TaNbAu3 [Cmcm] / LDA / N(E) within ~0.2 eV of EF 0.678 states/eV per atom
Ga1 In1 N2 [P3m1], at 3 GPa / r2SCAN / lowest optical phonon frequency at Γ (imaginary shown as negative) 104.0 1/cm / mean phonon thermal conductivity κph at a temperature of 300 K 89.02 W/mK / κL perpendicular to c at 300 K 97.41 W/mK / c-axis phonon thermal conductivity κph at T = 300 K 72.24 W/mK / average κL at 300 K (isotopically pure) 93.58 W/mK
As1 Cu1 S1 [P-3m1], -0.8% biaxial strain in the (10-10) plane / r2SCAN / volume 19 Å^3/atom [observed: unstrained As1 Cu1 S1 (Pnma): volume 19.37 Å³/atom (diffraction)]
Ga2AlNP2 [I-4m2] / PET-OMAD-S+D3(BJ) (machine-learned potential) (remark: without LO-TO splitting) / highest-frequency Γ mode without LO–TO splitting 522 1/cm
MgYCu2 [P4/mmm] / r2SCAN / resistivity ρ at 300 K 18 uOhm cm
W3Ta [P4/mmm] / TM / calculated VBM–CBM gap 0.0 eV
Br6 K3 Sc1 [C2/m] / LDA (remark: doubtful: it includes the strain energy of another functional's geometry) / enthalpy of formation -2.0 eV atom⁻¹
Ca2 Se3 Y1 [C2/m] / r2SCAN / volume 25 Å^3/atom
AlB2-type vanadium diboride [P6/mmm] / r2SCAN / resistivity ρ at 300 K 8 uOhm cm [observed: resistivity 23 μΩ cm (AlB2 type)]
F3 K1 Li2 [Immm], +1.6% biaxial strain in the (010) plane, other dimensions held / r2SCAN (remark: without LO-TO splitting) / highest-frequency Γ mode without LO–TO splitting 464 1/cm
W2NbVTe8 [Imm2] / HSE06 / magnetic moment 0.2 Bohr magnetons per atom
K1 Li2 Sb1 [R3m] / PET-OMat-S (machine-learned potential) / volume 31 Å^3/atom
Mo1 Ni1 Ru2 [P-6m2] / PBEsol / ΘD (elastic) 462.1 K
As2 Ca4 Mg1 P2 Zn1 [Cm] / HSE06 (remark: doubtful: it includes the strain energy of another functional's geometry) / energy of mixing ΔE_mix (reference states: Ca2MgPAs and Ca2ZnPAs, both in space group Cmc21) 2.937 meV per atom
Al3 As3 S2 Se1 Si3 [P31m] / HSE06+D3 / ω_max(Γ) of the simulation cell 512.8 1/cm / energy of mixing ΔE_mix (reference states: AlAsSiS and AlAsSiSe, both in space group P3m1) -1.862 meV per atom
C6 Nb1 Si5 [P3m1] / PBEsol / N(E) within ~0.4 eV of EF 0.201 states/eV per atom
Cu2 S3 Se1 Si1 Sr1 [P1] / HSE06 / volume 22 Å^3/atom
Mo1 N2 Ti1 [Amm2] / r2SCAN (remark: doubtful) / resistivity ρ at 300 K 37 uOhm cm
N1 Nb1 O2 Sr1 [P4mm] / TASK / calculated smallest valence-to-conduction band gap at the same k-point 2.782 eV [observed: N1 Nb1 O2 Sr1 (alloy, I4/mcm): band gap 1.9 eV (optical absorption edge)]
Mn1 Ni1 O6 Pd1 [P312] / optB86b-vdW+U / calculated VBM–CBM gap 1.0 eV
stannite-type CZGeS / MACE-MPA-0+D3(BJ) (machine-learned potential) (remark: without LO-TO splitting) / highest-frequency Γ mode without LO–TO splitting 355 1/cm
Ga1 Mg1 Pd2 [Fm-3m] / PBEsol / enthalpy of formation -0.7 eV atom⁻¹
C4 Cr1 Hf1 Si2 [P3m1] / SevenNet-0 (machine-learned potential) / volume 12 Å^3/atom
Cd6 Te7 Zn1 [R3m] / PBEsol (remark: without LO-TO splitting) / highest-frequency Γ mode without LO–TO splitting 183 1/cm
In2 Rb1 Se4 Tl1 [P-6m2], -2% biaxial strain in the (10-10) plane / PBEsol / strain-induced change in total energy 5.047 meV per atom / mean biaxial stress (tension positive) -1.518 GPa
Al1 Cs1 Se3 [Cc], +0.8% biaxial strain in the (001) plane / HSE06 / calculated VBM–CBM gap 2.8 eV
Cl1 H1 I2 Rb4 [Cmmm] / PBEsol (remark: doubtful: the cell and its end members may not have kept one structure) / energy of mixing ΔE_mix (reference states: Rb4HCl3 and Rb4HI3, both in space group Cmmm) 38.16 meV per atom
Ga3Al2P4Sb [R3m] / r2SCAN / volume 22 Å^3/atom
Hg1 Mg2 S5 Zn2 [R3m] / HSE06 / calculated smallest valence-to-conduction band gap at the same k-point 2.121 eV
In1 S2 Sc1 [R3m] / r2SCAN / volume 23 Å^3/atom
Co2 N1 Ni1 Zn1 [P4/mmm] / LDA / N(E) within ~0.2 eV of EF 1.035 states/eV per atom / spin polarisation of the electronic states near the Fermi level -7.99 % / max. atomic spin moment ms 0.551 μ_B
Ca2 La1 O6 Ta1 [C2/m] / PBEsol / electron band mass 0.78 m0